DFT results

Compound	Symmetry	Case	Method	Remark	Result	measured
PrTeCl	P4/nmm	holes	hybrid DFT (HSE06)	-	thermopower S with 1e+21 carriers/cm³ at 300 K 28 μV/K	-
NiO	Fm-3m	-	DFT (r2SCAN)	-	antiferromagnetic ordering temperature 410 K; mean-field ordering temperature 559 K; Curie–Weiss temperature -467 K; total magnon bandwidth W_mag 164 meV; maximum magnon velocity 57 km/s	Néel temperature 525 K (approximate), Curie-Weiss temperature -1310 K, highest magnon energy 117 meV (roughly, at 78 K, by inelastic neutron scattering, on a crystal with four domains)
Hg2GeSiAs4	I-4, no. 82	electron carriers	HSE06+SOC	-	peak thermoelectric power factor per relaxation time at 300 K 0.46 ×10¹⁰ W/(m K² s)	-
YOF(0001) (R-3m)/ZnS(0001)A (P63mc)	-	-	r2SCAN+rVV10	-	W_sep 0.69 J/m2; shortest interatomic distance across the interface 2.16 angstrom; interfacial dipole -0.43 eV	-
AgFe3(SO4)2(OH)6	R-3m	at 300 K	r2SCAN+U	-	intragranular κ_lat along the a axis (grain size 100 nm) 1.2 W/(m K); lattice thermal conductivity κL of an individual 100 nm crystallite along the b axis 1.2 W/(m K); intragrain lattice thermal conductivity along c for a grain size of 100 nm 0.67 W/(m K)	-
Na3LiP2O7	C2221, no. 20	-	DFT (r2SCAN)	signs depend on the cell's orientation	Pockels coefficient r52 -0.17 pm/V	-
tetragonal YOF	P4/nmm	V on Y's site	r2SCAN with HSE06 band edges	-	zero-phonon line (ZPL) for electron capture at q = +1 3.73 eV; relaxation energy for electron capture in charge state +1 1.13 eV; mean energy of the phonons coupled to electron capture by a center of charge +1 84 meV; emission peak energy for radiative electron capture in charge state +1 2.60 eV; free-to-bound emission linewidth at 300 K (electron capture in charge state +1) 0.75 eV	-
Bi4Si3O12(100) (I-43d) deposited on NiSi3P4(100) (I-42m)	-	-	r2SCAN+rVV10 with HSE06 band edges	this method missed its lab check	conduction-band offset (Bi4Si3O12 minus NiSi3P4) 1.61 eV	-
YTiMnSi2	I-4m2, no. 119	-	r2SCAN+SOC	-	μ_orb of Ti (spins ∥ c) -0.017 Bohr magnetons; μ_orb of Mn (spins ∥ c) 0.016 Bohr magnetons; yttrium orbital moment m_orb for S ∥ a -0.006 Bohr magnetons; titanium orbital moment m_orb for S ∥ a -0.014 Bohr magnetons; manganese orbital moment m_orb for S ∥ a 0.011 Bohr magnetons	-
Al2BiP	I-42d	-	r2SCAN and r2SCAN+rVV10	signs depend on the cell's orientation	Pockels coefficient r41 0.89 pm/V; Pockels coefficient r63 0.64 pm/V	-
Sr2BiScO6	P21/c, no. 14	p-type conduction	HSE06+SOC	-	peak thermoelectric power factor per relaxation time at 300 K 34 ×10¹⁰ W/(m K² s); peak thermoelectric power factor per relaxation time at 600 K 43 ×10¹⁰ W/(m K² s); peak thermoelectric power factor per relaxation time at 900 K 45 ×10¹⁰ W/(m K² s)	-
Cu3NiO6	Cmmm, no. 65	-	hybrid DFT (HSE06)	-	largest magnitude of the magnetisation integrated over one Cu-centred atomic sphere 1.09 Bohr magnetons; largest magnitude of the magnetisation integrated over one Ni-centred atomic sphere 1.08 Bohr magnetons; largest magnitude of the magnetisation integrated over one O-centred atomic sphere 0.39 Bohr magnetons	-
C7H19Cl2IrOP2	Pc	-	r2SCAN+rVV10	-	EFG Vzz (Ir) -25.8 ×10²¹ V/m²; η of the EFG at Ir 0.35; unsigned quadrupole coupling constant (QCC) of Ir 510 MHz; Ir NQR frequency ν_NQR (highest line) 260 MHz; EFG Vzz (O) -0.42 ×10²¹ V/m²; η of the EFG at O 0.56	-
monoclinic lanthanum dititanate	-	Zr_{La} defect, Wyck. 2a, frac. coords. 0.28 0.1 0.61, most defect-favoring growth limit	r2SCAN with HSE06 band edges	-	defect formation energy at mid-gap -0.75 eV	-
RhAs2	P21/c	-	DFT (r2SCAN)	-	electron polaron mass 0.37 mₑ	-
TaN(11-20) (P-62m)/TaC(100) (Fm-3m)	-	-	r2SCAN+rVV10	-	ΔΦ (TaN relative to TaC) 1.55 eV	-